Computed values

Compound	Space group	System	experimental value	Functional	Remark	Result
InAlO3	R3	+2.25% biaxial strain in the (0001) plane	-	PBEsol	doubtful	hole mass (harmonic mean over directions) 2.886 m_e
Ga$_{5}$AlP$_{6}$	#21	+2.4% biaxial (001) strain at constant perpendicular cell length	-	PBEsol+D3(BJ)	-	mean electron mass 0.31 m_e
RhPt2Ni	P3m1	-	-	LDA (VWN)	-	density of states within about 0.2 eV of the Fermi level 1.840 states/eV per atom; mean Fermi velocity 2.681 10⁵ m/s; spin polarisation near the Fermi level -24.20 %; largest spin moment on one atom 0.827 μB
ScAlN2	R-3m	-	-	SevenNet-l3i5 (machine-learned potential)	-	volume 10 Å³/atom
TaSbO$_{5}$	#6	-	-	PBEsol	-	mean distance from the Sb site to its 6 nearest neighbours 1.982 Å
MgCdZn$_{2}$O$_{4}$	#38	(001) plane strained biaxially by +1.2%	-	PBE	-	mean electron mass 0.18 m_e
NiTa$_{2}$	#225	-	-	WC	-	density of states within about 0.2 eV of the Fermi level 1.214 states/eV per atom
Ti$_{3}$PtS$_{8}$	#166	-	-	PET-MAD-S 1.6 (machine-learned potential)	-	shear modulus (Hill average) 29.56 GPa; Young's modulus (Hill average) 74.11 GPa; elastic constant C11 103.8 GPa; elastic constant C12 27.91 GPa; elastic constant C13 23.24 GPa; elastic constant C33 95.68 GPa
wurtzite CdS	-	(0001) plane strained biaxially by +0.8%	unstrained CdS (P63mc): volume 25.12 Å³/atom (diffraction)	Stillinger-Weber (force field)	-	volume 25 Å³/atom
HfTe$_{2}$	-	2D slab	-	PW91	without LO-TO splitting	top optical phonon 176 cm-1
Ti$_{2}$VPtGe$_{4}$	#6	at p = 4 GPa	-	r2SCAN+rVV10	-	computed band gap 0.0 eV
CaCuP	#194	-	-	vdW-DF-cx	-	density of states within about 0.2 eV of the Fermi level 0.143 states/eV per atom
YHg	Pm-3m	-	volume 24.96 Å³/atom (diffraction)	PBEsol	-	volume 25 Å³/atom
Co$_{7}$Ge$_{2}$Si$_{2}$	#156	-	-	PET-OMat-S (machine-learned potential)	-	energy of formation -0.2 eV/atom
MnFe$_{3}$	#123	-	-	PBEsol	-	energy of formation 0.0 eV/atom
InAlPSb	#160	+2% biaxial (0001) strain at constant perpendicular cell length	-	LDA	-	energy relative to the unstrained cell 9.560 meV/atom; mean in-plane stress, positive in tension 2.765 GPa
In$_{4}$AlP$_{2}$Sb$_{3}$	#160	-	-	PBE	doubtful: it includes the strain energy of another functional's geometry	energy of formation -0.1 eV/atom
NbWCr$_{2}$N$_{2}$	#129	ordering with P4/nmm symmetry, 50% of pairs unlike	-	WC	-	computed band gap 0.0 eV
Mg2ZnO3	P-3m1	-1.2% uniaxial strain along [0001]	-	RPBE+D4	-	lowest optical phonon at the zone centre (negative if imaginary) 138.8 cm⁻¹; mean electronic relative permittivity 3.735; long-wavelength refractive index (mean over directions) 1.933; birefringence (extraordinary less ordinary index) -0.026
NaAgClBr	#160	+1.5% biaxial (0001) strain at constant perpendicular cell length	-	PBEsol	-	lowest optical phonon at the zone centre (negative if imaginary) 62.86 cm⁻¹; mean electronic relative permittivity 3.828
BaNa$_{2}$S$_{2}$	#164	-	-	PBE	-	lowest optical phonon at the zone centre (negative if imaginary) 96.36 cm⁻¹
CrBiMoSb$_{3}$	#6	uniaxial strain ε = +1.2% along [100]	-	PBEsol	-	longest distance from Mo to its first shell of neighbours 2.818 Å; mean transverse strain -0.435 %
wurtzite CdSe	#186	-	-	PBE	-	lowest optical phonon at the zone centre (negative if imaginary) 35.48 cm⁻¹
ZnSiN$_{2}$	#156	-	-	PBE0@PBE	-	computed smallest direct gap 2.745 eV